{"compound": "zircon-type ScPO4", "space_group": "I41/amd", "method": "r²SCANh", "computed energy band gap [eV]": 6.28, "experimental value": "optical gap 7.0 eV (single crystal, excitonic)"}
{"compound": "LaRhO3", "space_group": "Pnma", "method": "revPBE", "cell volume per atom [Å³ per atom]": 13.0, "experimental value": "volume 12.43 Å³/atom (294 K, diffraction)"}
{"compound": "1T-TiTe2", "method": "rVV10", "cell volume per atom [Å³ per atom]": 28.2, "experimental value": "volume 26.76 Å³/atom (diffraction)"}
{"compound": "natrotantite (Na2Ta4O11)", "method": "r²SCANh", "cell volume per atom [Å³ per atom]": 11.9, "experimental value": "volume 11.99 Å³/atom (diffraction)"}